DFT results

AlP, free-standing 2D crystal by DFT-PBE => ionization potential 5.4 eV
ScTaO4 [Cmmm], ε_biax = -3% in the (100) plane by DFT-PBEsol => energy relative to the unstrained cell 36.97 meV/atom, mean in-plane stress, positive in tension -17.45 GPa
HfSn2Se6 [P-3m1], same cell size and shape as HfPt2Se6 by rev-vdW-DF2 => density of states within about 0.2 eV of the Fermi level 0.088 states/eV per atom
MgTa2O6 [P42/mnm], at 12 GPa by HSE06@PBE => calculated smallest direct gap 5.031 eV [expt.: MgTa2O6 (P42/mnm): optical gap 4.28 eV (at an unstated temperature, from the absorption edge in transmission, on a single crystal)]
Y2GeTiO6 [R32] by DFT-PBEsol => formation energy -2.7 eV per atom
WNi [P4/mmm] by CHGNet 0.3.0 (machine-learned potential) (remark: without LO-TO splitting) => highest zone-center phonon frequency 200 cm⁻¹
MnInO3 [R3m] by DFT-PBE (remark: not the ground state) => calculated band gap 0.0 eV
ordered Si0.5Ge0.5 [Ama2], uniaxial strain ε = +2% along [010] by GFN1-xTB (tight binding) (remark: without LO-TO splitting) => highest zone-center phonon frequency 421 cm⁻¹ [expt.: Si0.5Ge0.5 (diamond-type random alloy, Fd-3m): highest zone-centre phonon 490 cm⁻¹ (film, 300 K, Raman scattering)]
wurtzite InP [P63mc], uniaxial strain ε = +1.2% along [0001] by DFT (LDA) => volume 25 Å³ per atom [expt.: unstrained InP (F-43m): volume 25.27 Å³/atom (diffraction)]
GaSb [F-43m], same cell size and shape as InSb by MACE-MPA-0+D3(BJ) (machine-learned potential) => shear modulus (Hill average) 20.60 GPa, Young's modulus (Hill average) 44.49 GPa, elastic constant C11 37.11 GPa, elastic constant C12 7.90 GPa, elastic constant C44 25.95 GPa, Poisson's ratio (Hill average) 0.080 [expt.: unstrained GaSb (sphalerite, F-43m): Young's modulus 76 GPa; unstrained GaSb (zincblende, F-43m): shear modulus 35.4 GPa (isotropic polycrystal average), Poisson's ratio 0.31]
Fe2CoPd [P4/mmm], ε_biax = -3% in the (001) plane by DFT-PBE => density of states within about 0.2 eV of the Fermi level 0.863 states/eV per atom, mean Fermi velocity 3.120 10⁵ m/s, spin polarisation near the Fermi level -62.45 %, largest spin moment on one atom 2.840 μB, energy relative to the unstrained cell 14.32 meV/atom, mean in-plane stress, positive in tension -5.618 GPa
CsHgBr3 [Pm-3m] by PET-OMat-S+D3(BJ) (machine-learned potential) => volume 35 Å³ per atom [expt.: volume 38.42 Å³/atom (diffraction)]
TiTaSi2 [Pmm2] by MACE-MPA-0 (machine-learned potential) => bulk modulus 116 GPa
ZrSiO4 [Cm] by DFT (LDA) (remark: doubtful) => hole mass (harmonic mean over directions) 1.863 m_e
Cs2Ge2Cl3Br3 [P4mm] by PET-OMat-S (machine-learned potential) => volume 34 Å³ per atom
Li4OI2, sheet, +2.25% biaxial strain in its plane by MS2 => ionization potential 6.0 eV